Formula & Space group & System & Method & Remark & Result & lab value \\
\hline
tetragonal MnSn$_2$ & I4/mcm & - & HSE06+D3 & - & local spin moment on Mn 3.89 μB & ordered moment 2.33 μB (tetragonal, for Mn, 4.2 K) \\
NaCl-type SrS & - & - & revPBE+D3 & - & zone-center TO phonon frequency 190 cm^-1 & zone-centre TO phonon 185 cm⁻¹ \\
β-RuP4 & P-1 & - & DFT (PBEsol) & - & formation enthalpy -0.53 eV/atom & - \\
bcc Fe & - & - & optB88-vdW & - & mean atomic volume 11.2 Å^3/atom & volume 11.73 Å³/atom (diffraction) \\
monoclinic H$_3$PO$_4$ & P2$_1$/c & - & r2SCAN+D4 & - & formation enthalpy -1.63 eV/atom & formation enthalpy -1279 kJ/mol (single crystal, 298.15 K, relative to white phosphorus) \\
orthorhombic LaFeO3 & Pnma & - & r2SCANh & - & calculated smallest direct gap 3.11 eV & - \\
monoclinic Sr$_2$CaWO$_6$ & - & at the r²SCAN equilibrium geometry & QSGW & - & calculated E$_{gap}$ 6.42 eV & band gap 3.51 eV (double perovskite, powder, optical gap quoted from earlier work) \\
filled skutterudite CeFe4P12 & Im-3 & - & HSEsol & - & formation enthalpy -0.57 eV/atom & - \\
cubic TlCl & Pm$\bar{3}$m & - & LAK & - & C$_{33}$ 47.5 GPa; C$_{44}$ 8.2 GPa; C$_{66}$ 8.2 GPa & C44 7.6 GPa (single crystal) \\
PdSe & P42/mbc & - & r2SCANh & - & calculated E$_{gap}$ 0.86 eV & PdSe (B34, P42/m): band gap 0.2 eV (polycrystal, thermal gap, n-type) \\
orthorhombic BaHgSe$_2$ & Pmc2$_1$ & - & HSE06+D3 & - & calculated smallest direct gap 1.66 eV & band gap 1.56 eV (optical diffuse reflectance spectroscopy) \\
NbCo3 & P63mc & - & DFT (PBE) & - & local spin moment on Co 1.44 μB & - \\
triclinic BaZnP$_2$O$_7$ & P$\bar{1}$ & structure relaxed with r2SCAN+D4 & DFT (r2SCAN) & of the electrons alone, at long wavelengths & refractive index n 1.69; birefringence Δn 0.0437 & - \\
tetragonal Cr$_5$Ge$_3$ & I4/mcm & - & BLYP & - & unit-cell parameter a 9.541 Å; lattice constant c 4.870 Å & a = 9.41, c = 4.783 Å (D8_m (W5Si3 type)) \\
monazite LaPO$_4$ & - & - & BEEF-vdW & - & B$_0$ 99 GPa & bulk modulus 99 GPa (monazite) \\
monoclinic AlI$_3$ & P2$_1$/c & - & AM05 & it relaxed far from the starting structure & unit-cell parameter a 16.179 Å; lattice constant b 12.804 Å; lattice constant c 21.666 Å; β 110.80 deg & - \\